Simulation summary

formula	space group	case	functional	result	measured
TaMo2N3	P-3m1	-	DFT (r2SCAN)	lattice parameter a 3.120 angstrom; lattice parameter c 7.384 angstrom; crystallographic density Dx 11.07 g/cc; mean nearest-neighbour distance 2.170 angstrom; shortest N–neighbor distance in the first coordination shell 2.150 angstrom; largest N–ligand distance in the first coordination shell 2.222 angstrom	-
Ba3Zr2TiO9	P4/mmm	+1% uniaxial strain along [110], other dimensions held	DFT (PBEsol)	strain energy Es 1.209 meV atom⁻¹; σ (uniaxial, tension positive) 2.917 GPa	-
HfSiO4	Cmmm	ε_biax = +1.2% in the (001) plane	GW (G0W0 from PBE)	calculated Eg^dir 3.586 eV	-
CoCuAl5	Cm	ε_biax = -1% in the (010) plane	DFT-LDA	DOS near EF (about ±0.2 eV) 0.434 states/eV per atom	-
CdS	P3m1	-3% biaxial strain in the (0001) plane	DFT (r2SCAN)	CBM effective mass 0.15 m_0	unstrained CdS (wurtzite, P63mc): electron mass 0.21 m_e (300 K)
ZnSnNAs	R3m	-	PET-OMAD-S (machine-learned potential)	atomic volume 19 Å³ per atom	-
NiAgCu2	I-4m2	under uniaxial strain of +1.2% in the [110] direction	DFT (r2SCAN)	average transverse strain -0.433 %	-
AsTaO4	Pnna	-	DFT (PBE)	ΔE relative to Cmmm -171.1 meV atom⁻¹	-
SiGe	Cm	+3.6% biaxial strain in the (001) plane	revTPSS	atomic volume 23 Å³ per atom	-
hexagonal CdTe	P63mc	ε_biax = +0.8% in the (0001) plane	WC	calculated bandgap energy 0.7 eV	CdTe (P63mc): band gap 1.47 eV (film, UV-Vis absorption)
Li2CoTiO4	P-1	-	DFT (r2SCAN)	highest spin moment of any atom 2.507 Bohr magnetons	-
Hg2Ga	P-62m	-	DFT (PBE)	atomic volume 25 Å³ per atom	-